SmPO4 (P21/c): calculated and measured properties

Formation energy. Calculations give -3.076 eV/atom with PBEsol, -3.009 eV/atom with BLYP, -3.164 eV/atom with PBE0, -3.272 eV/atom with r2SCAN, -3.147 eV/atom with HSE06, -3.333 eV/atom with r²SCAN+rVV10, -2.8 eV/atom with revPBE, -3.312 eV/atom with r²SCANh, -2.786 eV/atom with RPBE, -3.219 eV/atom with B3LYP, -3.227 eV/atom with HSE06+D3, -3.363 eV/atom with LDA, -2.957 eV/atom with revPBE+D3 and -2.967 eV/atom with PBE. Measurements give -1966 kJ/mol, or -3.396 eV/atom (formation enthalpy, monazite, powder, 298.15 K, high temperature drop solution calorimetry).

Volume. Calculations give 11.95 Å³/atom with PBE+D3, 11.76 Å³/atom with PBEsol, 11.81 Å³/atom with r²SCANh, 11.91 Å³/atom with PBE0, 11.38 Å³/atom with LDA, 12.62 Å³/atom with BLYP, 11.88 Å³/atom with r2SCAN, 11.92 Å³/atom with HSE06, 12.24 Å³/atom with PBE, 11.75 Å³/atom with r²SCAN+D3, 12.25 Å³/atom with B3LYP, 12.57 Å³/atom with revPBE, 12.69 Å³/atom with RPBE and 11.73 Å³/atom with r²SCAN+rVV10. Experiment gives 11.76 Å³/atom (diffraction) and 11.85 Å³/atom (diffraction).

Static dielectric constant. Calculations give 10.6 with HSE06+D3, 10.7 with r²SCAN+rVV10, 10.6 with HSEsol, 10.9 with LDA, 11.6 with PBEsol, 13.4 with revPBE, 10.3 with r²SCAN0, 12.4 with PBE, 12.8 with BLYP, 11.3 with HSE06, 10.8 with r²SCAN+D3, 10.7 with r²SCANh, 11 with r2SCAN and 11.1 with PBE0. In the lab it is 11.1 (ceramic, at microwave frequency).

Shear modulus. Calculations give 65 GPa with r2SCAN. In the lab it is 62 GPa (polycrystal).